Simulation summary

- AlB4N3P2 (Cm): r²SCAN mean atomic volume 9 Å^3/atom
- MgZn2N2 (P-3m1): PBEsol mean atomic volume 11 Å^3/atom
- Fe7Pd (R-3m): HSE06 mean atomic volume 13 Å^3/atom
- beta-Ga2O3 (C2/m), +1.5% biaxial strain in the (010) plane: GFN1-xTB (tight binding) mean atomic volume 11 Å^3/atom [measured: unstrained Ga2O3 (C2/m): volume 10.44 Å³/atom (273 K, diffraction)]
- InGaAlVAs4 (Pm), +2.4% uniaxial strain along [100]: HSE06 mean atomic volume 25 Å^3/atom
- SrCd2F6 (P-31m): SOGGA mean atomic volume 17 Å^3/atom
- NbW3CN3 (P3m1): r²SCAN mean atomic volume 10 Å^3/atom
- AlGeSe (R-3m): LDA mean atomic volume 24 Å^3/atom
- GaAl2N3 (Immm): r²SCAN mean atomic volume 9 Å^3/atom
- Pt6Ge2S (P-62m): r²SCAN mean atomic volume 16 Å^3/atom
- A-type Y2O3 (P-3m1), uniaxial strain ∥ [1-100]: +0.75%: PET-MAD-S 1.6 (machine-learned potential) mean atomic volume 14 Å^3/atom [measured: unstrained Y2O3 (Ia-3): volume 14.89 Å³/atom (diffraction)]
- Co2Al2SiGe (Imma): r2SCAN+rVV10 mean atomic volume 14 Å^3/atom
- Mg2GaSi (Amm2): SevenNet-l3i5 (machine-learned potential) mean atomic volume 20 Å^3/atom
- Na2PtI4Br2 (P-1): r2SCAN+D3(BJ) mean atomic volume 33 Å^3/atom
- YLiGa (P63/mmc), at 4 GPa: r2SCAN+SOC mean atomic volume 20 Å^3/atom
- MgAgInAl (Cm): OFR2 mean atomic volume 21 Å^3/atom
- K2NaLiS2 (P-4m2): vdW-DF-cx mean atomic volume 24 Å^3/atom
- Ni2GeO6 (C2/m): rVV10 mean atomic volume 11 Å^3/atom
- ZrNbGaC (P-6m2): PET-MAD-S 1.6 (machine-learned potential) mean atomic volume 16 Å^3/atom
- In2TaAlB8 (P6/mmm): MS0 mean atomic volume 11 Å^3/atom
- PtPdAgSb (F-43m): AM05 mean atomic volume 17 Å^3/atom
- SrH2PbO2BrCl (Cm), uniaxial strain ∥ [100]: +1%: r²SCAN mean atomic volume 19 Å^3/atom
- ordered HgSe0.75Te0.25 (P3m1): Stillinger-Weber (force field) mean atomic volume 29 Å^3/atom
- Sn2PbGeSe2Te2 (Pm), -0.8% isotropic strain within the (001) plane: LDA mean atomic volume 27 Å^3/atom